{"formula": "Rb2Li2ZrSe4", "sg": "C222, #21", "xc": "CAM-B3LYP", "theoretical direct band gap [eV]": 6.084}
{"formula": "cubic cesium manganese trichloride", "xc": "PET-OMat-S (machine-learned potential)", "enthalpy of formation [eV/atom]": -1.65, "expt.": "CsMnCl3 (CsMnCl3-I, rhombohedral, R-3m): formation enthalpy -228.8 kcal/mol (298 K, solution calorimetry)"}
{"formula": "trigonal barium silicide", "case": "under biaxial strain of +1.5% in the (11-20) plane, other dimensions fixed", "xc": "GGA-PBEsol", "theoretical band gap E_g [eV]": 0.00, "expt.": "unstrained BaSi2 (orthorhombic): band gap 1.3 eV (polycrystal, resistivity vs temperature)"}
{"formula": "ordered Cd0.8Hg0.2S0.8Te0.2", "sg": "Cm, #8", "case": "(001) biaxial strain, ε = -1.6%", "xc": "SevenNet-0+D3(BJ) (machine-learned potential)", "atomic volume [Å³ per atom]": 26.7}
{"formula": "TlPbI2Br", "sg": "Pmmm", "case": "at 2 GPa", "xc": "r²SCAN", "unit-cell parameter a [Å]": 4.171, "cell length b [Å]": 5.619, "lattice parameter c [Å]": 8.360, "crystal density [g cm⁻³]": 6.316, "average nearest-neighbor distance [Å]": 3.182, "minimum distance from Br to its nearest neighbors [Å]": 2.809}
{"formula": "α-tetrafluoromethane", "sg": "C2/c, #15", "case": "under 0.5 GPa", "xc": "r2SCAN+D3(BJ)", "electron band mass [mₑ]": 0.66}
{"formula": "ordered In0.375Ga0.625As0.875Sb0.125", "sg": "Pm, #6", "xc": "r²SCAN", "optical reflectivity at a wavelength of 589 nm [%]": 38.86, "index of refraction at 589 nm": 4.081, "index of refraction at 193 nm": 1.215, "k (193 nm)": 2.494}
{"formula": "ordered NaHgGe0.5Sn0.5", "sg": "P-6m2, #187", "xc": "r²SCAN", "enthalpy of formation [eV/atom]": -0.11}
{"formula": "Mn2Ir5Rh5", "sg": "Pmmm, #47", "xc": "r²SCAN", "mean density of states in a window of roughly ±0.4 eV centred on E_F [states/eV per atom]": 0.950, "spin polarization around the Fermi energy [%]": 26.49, "largest on-site spin moment [μB]": 3.463}
{"formula": "ordered Ba0.5Sr0.5Al2S4", "sg": "C222, #21", "case": "(100) biaxial strain, ε = +1%", "xc": "r²SCAN", "atomic volume [Å³ per atom]": 25.1}
{"formula": "CdIn4P4S", "sg": "R3m, #160", "xc": "PBEsol+D3", "remark": "doubtful: it includes the strain energy of another functional's geometry", "enthalpy of formation [eV/atom]": -0.30}
{"formula": "KSnSb", "sg": "P6_3mc, #186", "xc": "LDA", "remark": "doubtful: the gap is so narrow that the bands may be inverted", "electron band mass [mₑ]": 0.24}
{"formula": "NbMo3Co3", "sg": "P-6m2, #187", "case": "uniaxial [11-20] strain of -0.75%", "xc": "GGA-PBEsol", "theoretical band gap E_g [eV]": 0.00}
{"formula": "TaMoCo3Al3", "sg": "Pmm2, #25", "xc": "GGA-PBEsol", "unit-cell parameter a [Å]": 2.799, "cell length b [Å]": 4.304, "lattice parameter c [Å]": 8.783, "crystal density [g cm⁻³]": 8.389, "average nearest-neighbor distance [Å]": 2.484}
{"formula": "HfNb5WN7", "sg": "I4mm, #107", "xc": "MACE-MPA-0 (machine-learned potential)", "remark": "without LO-TO splitting", "top zone-centre optical mode [1/cm]": 590}
{"formula": "Na2CdSTe", "sg": "P3m1, #156", "xc": "BEEF-vdW", "atomic volume [Å³ per atom]": 27.3}
{"formula": "Cs3Tl2GaO6", "sg": "C2/m", "case": "+1.5% biaxial strain in the (010) plane", "xc": "HLE16", "remark": "doubtful", "hole eff. mass (directional harmonic avg.) [mₑ]": 2.838}
{"formula": "TaVB4", "sg": "Pmma, #51", "xc": "SG4", "atomic volume [Å³ per atom]": 8.4}
{"formula": "Pb5Ge3O8", "sg": "I4mm", "xc": "HSE", "theoretical direct band gap [eV]": 1.749, "hole eff. mass (directional harmonic avg.) [mₑ]": 1.433, "median optical transition energy [eV]": 5.662}
{"formula": "AgGeSeF", "sg": "P4/nmm, #129", "xc": "LDA", "remark": "doubtful: it includes the strain energy of another functional's geometry", "enthalpy of formation [eV/atom]": -0.77}
{"formula": "Ta3Co7RuAl", "sg": "P3m1, #156", "xc": "GGA-PBEsol", "mean density of states in a window of roughly ±0.4 eV centred on E_F [states/eV per atom]": 1.124, "spin polarization around the Fermi energy [%]": -7.95, "largest on-site spin moment [μB]": 0.343}
{"formula": "Pd4CuIn5", "sg": "P3m1", "case": "+2% biaxial strain in the (0001) plane, other dimensions held", "xc": "r²SCAN", "mean density of states in a window of roughly ±0.2 eV centred on E_F [states/eV per atom]": 0.424, "ΔE vs. the undeformed cell [meV atom⁻¹]": 5.942, "average in-plane stress (tensile positive) [GPa]": 2.695}
{"formula": "Pb2Si11C", "sg": "Imm2", "xc": "LDA", "theoretical band gap E_g [eV]": 0.00}
{"formula": "LiMnAs", "sg": "P4/nmm, #129", "xc": "LDA", "remark": "not the ground state", "mean density of states in a window of roughly ±0.2 eV centred on E_F [states/eV per atom]": 0.534, "spin polarization around the Fermi energy [%]": -49.26, "largest on-site spin moment [μB]": 2.518, "magnetocrystalline anisotropy energy (positive for an easy axis) [meV atom⁻¹]": -0.132, "K_u [MJ/m³]": -1.589, "element-resolved orbital moment for the most magnetic element [μB]": 0.034, "expt.": "LiMnAs (tetragonal, antiferromagnetic, P4/nmm): ordered moment 3.72 μB (for Mn, 1.6 K, neutron powder diffraction)"}
{"formula": "Y4IrO3", "sg": "Cmmm, #65", "xc": "TM", "remark": "doubtful: it includes the strain energy of another functional's geometry", "enthalpy of formation [eV/atom]": -2.15}
{"formula": "RuO4 (ruthenium(VIII) oxide)", "sg": "C2/c, #15", "case": "under 1.5 GPa", "xc": "ωB97X", "absorption edge at α = 10 μm⁻¹ [eV]": 8.647, "optical reflectivity at a wavelength of 589 nm [%]": 10.25, "index of refraction at 589 nm": 1.942, "k (589 nm)": 0.000, "index of refraction at 193 nm": 2.231, "k (193 nm)": 0.000}
{"formula": "Fe7Pd9", "sg": "I4/mmm", "xc": "HSE", "remark": "not the ground state", "mean density of states in a window of roughly ±0.4 eV centred on E_F [states/eV per atom]": 0.201, "spin polarization around the Fermi energy [%]": 12.22, "largest on-site spin moment [μB]": 3.647}
{"formula": "NbMoS4", "case": "two-dimensional structure", "xc": "HSEsol", "remark": "doubtful: this k-mesh is coarse for a metal", "work function Φ [eV]": 6.37}
{"formula": "Sn3SeTe2", "sg": "P-3m1, #164", "xc": "r²SCAN", "frequency of the lowest Γ-point optical mode (negative values denote imaginary frequencies) [1/cm]": -48.32}
{"formula": "InGa2AlP4", "sg": "I-4", "xc": "SCAN", "remark": "doubtful", "electron band mass [mₑ]": 0.35}
{"formula": "Ir2SnPb7", "sg": "Cm, #8", "case": "(001) biaxial strain, ε = +1.5%", "xc": "GGA-PBEsol", "atomic volume [Å³ per atom]": 26.0}
{"formula": "YNiAl4Sn2", "sg": "R-3m, #166", "case": "constrained to the YNiAl4Ge2 lattice", "xc": "LDA", "theoretical band gap E_g [eV]": 0.00}